Computed values

SrCu2O3 (Cmmm), (100) surface, 9.8 Å film
functional: r2SCAN
mean density of states in a window of roughly ±0.2 eV centred on E_F: 0.531 states/eV per atom

(111) AuCu3-type Bi3La surface, 8.7 Å thick layer
functional: r2SCAN
remark: doubtful: it includes the strain energy of another functional's geometry
E_surf: 0.4 J/m^2

monoclinic Sc7Cl10 (heptascandium decachloride) (C2/m), neutral Sc vacancy (site 3 of 4), 51 atoms/cell
functional: PBEsol
mean density of states in a window of roughly ±0.4 eV centred on E_F: 0.582 states/eV per atom

Li2MgAg3 (P-3m1)
functional: PBEsol
calculated E_gap: 0.0 eV

tetragonal ordered Cd0.5Hg0.5Te (P-4m2), Te-site As, 1-in-16 replacement
functional: PBEsol
ΔE_sub: 1.0 eV

tetragonal GeSbZr (P4/nmm), neutral interstitial Zr, 24-site supercell, all Δμ = 0 relative to the elemental phases
functional: LAK
remark: doubtful: it includes the strain energy of another functional's geometry
ΔE_f: 3.4 eV

orthorhombic GaNbO4 (gallium niobate) (Pmc2_1)
functional: PBE
calculated widest gap in the density of states around E_F: 2.155 eV
calculated gap between the highest occupied and lowest unoccupied levels: 2.155 eV

trigonal ordered GaTe0.5Se0.5 (P3m1)
functional: HSE06@PBE
calculated E_gap: 0.7 eV
experimental value: GaTe0.5Se0.5 (alloy, monoclinic, C2/m): band gap 1.8 eV (nanostructure, photoluminescence)

(001) orthorhombic Ni3Ta surface (Pmmn), 9.1 Å thick layer
functional: PBE
mean density of states in a window of roughly ±0.2 eV centred on E_F: 0.627 states/eV per atom

(11-20) wurtzite zinc(II) oxide surface, 8.2 Å thick layer
functional: HSE06@PBE
valence band maximum below the vacuum level: 7.6 eV
experimental value: ZnO (P63mc): ionisation energy 7.3 eV (n-type, photoelectric emission)

Mg2Zn3O5 (R-3m), Ag substituting for Zn (site 2 of 2), 1 in 12
functional: PBE
remark: doubtful
total magnetic moment per cell: 1.001 μ_B
max. atomic spin moment m_s: 0.347 μ_B

trigonal Al2Ga3N6Sc (P31m)
functional: PBE
static k value: 11

BN, (10-10) film, about 9 Å thick
functional: WC
valence band maximum below the vacuum level: 6.4 eV

ScBN2 (C2/m), (001) surface, 9.8 Å film
functional: PET-OMat-S (machine-learned potential)
E_surf: 0.5 J/m^2

SnSe2 (tin(IV) selenide), Sn-site Ga in a sheet, 1-in-12 replacement
functional: PBEsol
electron work function: 6.0 eV

(11-20) trigonal ordered In0.5Ga0.5As surface (P3m1), 4.1 Å thick layer
functional: PBEsol
valence band maximum below the vacuum level: 5.4 eV